When Ca2ZnN2 in I4/mmm is calculated with HSE06, the calculated lowest direct bandgap is 1.94 eV, the density is 3.59 g cm⁻³ and the decomposition energy (negative if stable) is -97 meV/atom. Experiment gives it a smallest direct gap of 1.9 eV (crystalline Ca2ZnN2, powder).

We ran HSEsol on Cs2CuSb in Cmme and found that its calculated lowest direct bandgap is 1.87 eV, its calculated band gap including spin-orbit coupling is 1.78 eV, its density is 4.71 g cm⁻³ and its decomposition energy (negative if stable) is 41 meV/atom.

When Tl3CdSbO5 in P-1 is calculated with HSE06, the calculated lowest direct bandgap is 2.31 eV.

We ran PBE on Rb2MnF6 in Fm-3m and found that its calculated lowest direct bandgap is 2.76 eV.

When CuZrF6 in I4/mmm is calculated with r²SCAN, the calculated lowest direct bandgap is 0.94 eV.

When cubic RbClO4 in F-43m is calculated with HSE06, the calculated lowest direct bandgap is 7.24 eV.

When Zr3Ni3Bi4 in I-43d is calculated with r²SCAN, the calculated lowest direct bandgap is 0.76 eV.

When NaCoIO6 in P312 is calculated with r²SCAN+U, the calculated lowest direct bandgap is 1.68 eV.

When LaAcS3 in Pnma is calculated with HSE06, the calculated lowest direct bandgap is 1.95 eV.

When KBePO4 in P31c is calculated with HSE06, the calculated lowest direct bandgap is 7.38 eV.

When PbGeO3 in Pm-3m is calculated with HSE06, the calculated lowest direct bandgap is 2.95 eV.

We ran rev-vdW-DF2 on IrSeI in C2/m and found that its calculated lowest direct bandgap is 0.70 eV.